First-principles data

TiRuSi (Pnma), +1% uniaxial strain along [010] by r2SCAN (remark: doubtful: the average over energy may be far from the value at the Fermi level itself, and can even change the other way) => density of states within about 0.4 eV of the Fermi level 0.429 states/eV per atom
Al4N3P (Cm) by PBEsol => volume 12.6 Å³/atom
Nb3Se2 (I4/mmm, No. 139), (001) biaxial strain, ε = +3% by SOGGA => density of states within about 0.2 eV of the Fermi level 0.516 states/eV per atom
TiNb2Ga3 (Cmmm, No. 65) by HSE06 => density of states within about 0.2 eV of the Fermi level 0.294 states/eV per atom, shear modulus (Hill average) 65.57 GPa, Young's modulus (Hill average) 171.7 GPa, Poisson's ratio (Hill average) 0.309, longitudinal speed of sound in a polycrystal 5.562 km/s, transverse speed of sound in a polycrystal 2.924 km/s
CoIn3 (P42/mnm), +1.6% biaxial strain in the (100) plane by r2SCAN => volume 21.0 Å³/atom; vs measured: unstrained CoIn3 (P42/mnm): volume = 20.68 Å³/atom (diffraction)
C8H10P2 (P2_1/c, No. 14), P = 1 GPa by r²SCAN+D3(BJ)-ATM => computed smallest direct gap 3.587 eV
V2AlN (P6_3/mmc, No. 194) by PBEsol => bulk modulus 191 GPa
Cs3RbRhO4 (Cm, No. 8) by mBEEF => computed band gap 1.09 eV
Mg4SiGeO8 (F-43m), +1.5% biaxial strain in the (001) plane, other dimensions held by HSE12s => computed band gap 6.11 eV
GeSiO4 (I41md) by r²SCAN0 => computed smallest direct gap 6.560 eV
AlB5N6 (P3m1, No. 156) by PBEsol => lowest optical phonon at the zone centre (negative if imaginary) 154.2 cm⁻¹, mean electronic relative permittivity 4.846, long-wavelength refractive index (mean over directions) 2.201, birefringence (extraordinary less ordinary index) 0.049
AuSnSb (F-43m) by HSE06 => mean Fermi velocity 7.266 10⁵ m/s
WCo5 (Cmmm), +2.4% biaxial strain in the (001) plane, other dimensions held by PBEsol => mean distance to the nearest neighbour 2.483 Å, shortest distance from Co to its first shell of neighbours 2.461 Å, longest distance from Co to its first shell of neighbours 2.576 Å
LaCuAl (P-6m2, No. 187) by optB88-vdW (remark: without LO-TO splitting) => highest zone-center phonon frequency 266 cm-1
GaB3N2P2, 2D form, +2% in-plane uniaxial strain perpendicular to the shortest lattice vector by HSE06 => transverse strain in the plane -0.293 %
PbHg2S2Se (Cmc21) by LDA (remark: doubtful: it includes the strain energy of another functional's geometry) => formation energy -0.32 eV/atom